Simulation summary

SevenNet-l3i5 (machine-learned potential) gives orthorhombic TaNb$_{2}$C$_{3}$ [Amm2, no. 38] a volume of 12 Å3/atom.
GGA-PBE gives monoclinic Al$_{2}$P$_{3}$ [C2/m, no. 12] a volume of 20 Å3/atom.
SevenNet-l3i5 (machine-learned potential) gives hexagonal Ba$_{2}$Hf$_{2}$Se$_{3}$Te$_{3}$ [P-6m2, no. 187] (under 3 GPa pressure) a volume of 30 Å3/atom.
GGA-PBEsol predicts that cubic Ga$_{4}$AsN$_{3}$ [P-43m, no. 215] has a volume of 14 Å3/atom.
PET-OMat-S (machine-learned potential) gives ScCoO3 [P63/mmc] (at 3 GPa) a volume of 11 Å3/atom.
GGA-PBE predicts that Hf2Ti2CN3 [Pmm2] has a volume of 11 Å3/atom.
CHGNet 0.3.0+D3(BJ) (machine-learned potential) gives monoclinic Ga$_{2}$PAs [Cm, no. 8] a volume of 21 Å3/atom.
rigid-ion Morse (force field) gives monoclinic TiSiO$_{4}$ [P2, no. 3] (-1.5% strain applied along the [001] axis) a volume of 15 Å3/atom.
In experiments on unstrained ZrN (Fm-3m), the volume is 11.99 Å³/atom (diffraction). MACE-MPA-0 (machine-learned potential) predicts that B1 ZrN (+1.5% strain applied along the [001] axis) has a volume of 12 Å3/atom.
GGA-PBEsol gives rhombohedral Ru$_{4}$GeSi$_{3}$ [R3, no. 146] a volume of 13 Å3/atom.
GFN1-xTB (tight binding) predicts that In2GaAlAs4 [R3m] (-2.25% uniaxial strain along [0001]) has a volume of 24 Å3/atom.
In the lab, Mg (P63/mmc) shows a volume of 23.79 Å³/atom (diffraction). GGA-PBEsol predicts that face-centered cubic Mg has a volume of 23 Å3/atom.
GGA-PBEsol predicts that HfNbO4 [I4_1/a] has a volume of 11 Å3/atom.
PET-OMAD-S (machine-learned potential) gives hexagonal Pt$_{6}$PbSi$_{2}$ [P-62m, no. 189] a volume of 16 Å3/atom.
GGA-PBE predicts that monoclinic Fe$_{4}$Co$_{2}$PtNi [C2/m, no. 12] has a volume of 12 Å3/atom.
PET-OMat-S (machine-learned potential) predicts that monoclinic GeSi$_{2}$N$_{4}$ [P2$_{1}$/m, no. 11] (-0.5% biaxial strain parallel to (010)) has a volume of 11 Å3/atom.